## BaMg3Ga2Ge2O10Cl2 in P-1
HSE06 results
mean atomic volume: 14.0 Å3/atom

## CsY3Hf2Zr2N8 in R-3m
r²SCAN+rVV10 results
mean atomic volume: 14.0 Å3/atom

## Ti2FeZn2 in I4/mmm
r2SCAN results
mean atomic volume: 14.5 Å3/atom

## Nd11As12Se11 in Pm
r2SCAN results
mean atomic volume: 24.3 Å3/atom

## Mg19Sb13 in P2/m
r²SCAN+rVV10 results
mean atomic volume: 33.8 Å3/atom

## LaSc18Hf5N24 in P-3m1
r2SCAN results
mean atomic volume: 11.7 Å3/atom

## Os2Ga5Si in Pc
r2SCAN results
mean atomic volume: 17.4 Å3/atom

## Lu6Hf3N10 in C2/m
r2SCAN results
mean atomic volume: 13.2 Å3/atom

## Li2Mg3ZrO6 in C2/m
HSE06 results
mean atomic volume: 9.6 Å3/atom

## Li2AgAs in Pnma
r²SCAN+rVV10 results
mean atomic volume: 17.6 Å3/atom

## BiInO3 in P-3
vdW-DF3-opt2 results
mean atomic volume: 14.2 Å3/atom
measured: BiInO3 (Pna21): volume = 13.99 Å³/atom (diffraction)

## Li3AgZn2In2Al2S10 in P1
r²SCAN+rVV10 results
mean atomic volume: 20.9 Å3/atom

## Mg2Ga4O2S5Cl2 in P-3m1
r²SCAN+rVV10 results
mean atomic volume: 18.6 Å3/atom

## Lu2ReSi3 in P63/mmc
r2SCAN results
mean atomic volume: 16.6 Å3/atom

## In4TiRu(BO3)6 in P-1
r2SCAN results
mean atomic volume: 10.1 Å3/atom

## Bi2NiO6 in P321
r²SCAN+U results
mean atomic volume: 12.3 Å3/atom

## AgBe2InTe4 in I-4
r²SCAN+rVV10 results
mean atomic volume: 27.2 Å3/atom

## In34GaBi33O in P1
r2SCAN results
mean atomic volume: 31.3 Å3/atom

## Li2Sr2Mg2SiTeSe2 in P-3m1
r2SCAN results
mean atomic volume: 25.6 Å3/atom

## Rh2TiGa in C2/m
r2SCAN results
mean atomic volume: 14.1 Å3/atom

## Ge2O3 in R-3
r2SCAN results
mean atomic volume: 13.9 Å3/atom

## CaCuAl in P-6m2
r2SCAN results
mean atomic volume: 21.3 Å3/atom

## Cd5I8 in P2/m
r²SCAN+rVV10 results
mean atomic volume: 37.6 Å3/atom

## SrCaBN2H in Pnma
r2SCAN results
mean atomic volume: 15.1 Å3/atom